Computed values

optB88-vdW gives CsSbP2O8 (P-3) (-1.6% uniaxial strain along [0001]) a hole mass (harmonic mean over directions) of 2.433 m_e, an energy relative to the unstrained cell of 0.328 meV/atom and a uniaxial stress, positive in tension of -0.636 GPa.
PBE+D3(BJ) predicts that AgGaCl4 (C2/m) has an electron effective mass of 0.49 m_e.
GGA-PBE predicts that the Ru-Ni-Co compound RuNiCo3 (#107) has a volume of 11.7 Å³/atom.
PET-OMat-S (machine-learned potential) predicts that Cu3S2Se (#156) (pressurized to 3 GPa) has a volume of 17.9 Å³/atom.
GGA-PBEsol gives EuSrTi2O6 (europium strontium titanium oxide) (#121) ((100) biaxial strain, ε∥ = +2%, ε⊥ = 0) a largest spin moment on one atom of 6.439 μB, an energy relative to the unstrained cell of 12.01 meV/atom and a mean in-plane stress, positive in tension of 8.261 GPa.
PBE0 gives Ge2SbScSe5 (#156) a computed band gap of 1.53 eV.
rVV10 gives TaWSe4 (tantalum tungsten selenide) (#187) (remark: without LO-TO splitting) a highest zone-center phonon of 278 cm-1.
r2SCAN0 gives FeHLiO5P (#2) ((001)-layered antiferromagnetic order) a magnetic moment of 0.00 μB/atom.
GGA-PBEsol predicts that ordered Cs0.5Na0.5PbBr3 (#123) (pressurized to 2 GPa) has a volume of 37.1 Å³/atom.
r²SCAN predicts that Heusler Co2GeMn has a density of states within about 0.2 eV of the Fermi level of 0.302 states/eV per atom, a mean Fermi velocity of 5.626 10⁵ m/s, a spin polarisation near the Fermi level of 83.02 % and a largest spin moment on one atom of 3.226 μB. Experimentally, it has an ordered moment of 3.61 μB (for Mn, spin moment, neutron scattering).
GGA-PBE gives Ca2ZrTiO6 (Amm2) a lowest optical phonon at the zone centre (negative if imaginary) of -74.57 cm⁻¹, a mean electronic relative permittivity of 4.340 and a long-wavelength refractive index (mean over directions) of 2.083.
WC predicts that the Fe-Co-Pt-Ni compound FeCoPtNi (#47) ((001) biaxial strain, ε∥ = +1.5%, ε⊥ = 0) has a magnetic moment of 1.43 μB/atom. In experiments on unstrained Fe0.25Co0.25Ni0.25Pt0.25 (alloy, Fm-3m), the saturation moment per atom is 1.456 μB (50 K, isothermal magnetization curve).
GGA-PBEsol predicts that Tl2MoO6 (P-31m) has a hole mass (harmonic mean over directions) of 1.257 m_e, a shear modulus (Hill average) of 55.99 GPa, a Young's modulus (Hill average) of 150.7 GPa, an elastic constant C11 of 256.0 GPa and an elastic constant C12 of 135.4 GPa.
LDA predicts that Ta2Nb2V2C5N (Pm) (-2% biaxial strain in the (001) plane) has a computed band gap of 0.00 eV.
GGA-PBEsol gives open-framework silicon (Si24) (#63) ((100) biaxial strain, ε∥ = +3%, ε⊥ = 0) an electron effective mass of 0.28 m_e. Experiment gives unstrained Si (phase not stated) an electron mass of 0.19 m_e (light electrons (smaller of two masses)).
PET-OMAD-S (machine-learned potential) gives TaP (tantalum phosphide) (#187) a volume of 15.5 Å³/atom.
GGA-PBEsol gives NaH (sodium hydride) (#225) (-2.4% uniaxial strain parallel to [001]) a density of 1.469 g/cm³, a mean distance to the nearest neighbour of 2.338 Å, a shortest distance from Na to its first shell of neighbours of 2.338 Å, a longest distance from Na to its first shell of neighbours of 2.408 Å and a mean transverse strain of 0.523 %. Measurements on unstrained NaH (rock-salt, Fm-3m) find a density of 1.396 g/cm³.
GGA-PBEsol predicts that Bi3AsSe2S (Cm) (at 8 GPa) has a density of states within about 0.2 eV of the Fermi level of 0.485 states/eV per atom.
MACE-MPA-0 (machine-learned potential) gives B3CCr3V (#38) (+1.6% (001) biaxial strain) an energy relative to the unstrained cell of 8.564 meV/atom and a mean in-plane stress, positive in tension of 10.20 GPa.
PET-MAD-S 1.6+D3(BJ) (machine-learned potential) predicts that WSSe (P-3m1) (-2.4% uniaxial strain along [1-100]) has a volume of 19.0 Å³/atom.
MEAM (force field) gives the Fe-Co compound Fe3Co2 (#139) (+2.25% (001) biaxial strain) an energy relative to the unstrained cell of 6.841 meV/atom and a mean in-plane stress, positive in tension of 4.234 GPa.
r²SCAN predicts that C49 hafnium disilicide (#63) has a formation energy of -0.56 eV/atom.
HSE predicts that ordered BaAl2As0.5P1.5 (#4) (-1% uniaxial strain parallel to [100]) (remark: doubtful: the k-points may have missed a band edge, or a crossing of bands) has a computed band gap of 1.58 eV.
HSE06@PBE gives rock salt rubidium iodide (#225) (pressurized to 1.5 GPa) a computed smallest direct gap of 4.971 eV. Measurements on RbI (Fm-3m) at ambient pressure find a band gap of 6.37 eV.